DFT (r2SCAN) predicts that Hf$_{4}$NiSi (P4/mcc, #124) (remark: the magnetic order is undecided) has a largest atomic moment of 0.05 μB, a magnetisation of 0.05 T and a size of the spin polarisation at Fermi level of 9 %.
DFT (r2SCAN) predicts that Co$_{4}$CuNi$_{3}$ (I4/mmm, #139) has a largest atomic moment of 1.99 μB, a magnetisation of 1.29 T, a size of the spin polarisation at Fermi level of 67 % and a lead of parallel spins over the best other order of 100 meV per magnetic atom.
DFT (r2SCAN) gives NiV2O6 (P21/c) a largest atomic moment of 1.55 μB, a magnetisation of 0.00 T and a lead of parallel spins over the best other order of -8 meV per magnetic atom.
r2SCAN+D4 predicts that GeTe$_{3}$Ti (R3m, #160) (remark: the magnetic order is undecided) has a largest atomic moment of 0.10 μB, a magnetisation of 0.01 T, a size of the spin polarisation at Fermi level of 15 % and a lead of parallel spins over the best other order of 0.0 meV per magnetic atom.
Measurements on FeBO3 (R-3c) find an ordered moment of 4.7 μB (for Fe, at 77 K) and a saturation magnetisation of 0.0115 T (300 K). r2SCAN+U predicts that calcite-type FeBO3 (R-3c) has a largest atomic moment of 4.05 μB, a magnetisation of 0.00 T and a lead of parallel spins over the best other order of -111 meV per magnetic atom.
r2SCAN+U gives O$_{6}$Pt$_{2}$V (C2/m, #12) a largest atomic moment of 0.86 μB and a lead of parallel spins over the best other order of -3 meV per magnetic atom.
DFT (r2SCAN) predicts that CrIrMgS$_{4}$ (Imma, #74) has a largest atomic moment of 2.77 μB, a magnetisation of 0.00 T and a lead of parallel spins over the best other order of -9 meV per magnetic atom.
r2SCAN+U gives Nb$_{3}$O$_{6}$Ti (P6$_{3}$22, #182) (remark: the magnetic order is undecided) a largest atomic moment of 0.76 μB, a magnetisation of 0.10 T and a lead of parallel spins over the best other order of 0.0 meV per magnetic atom.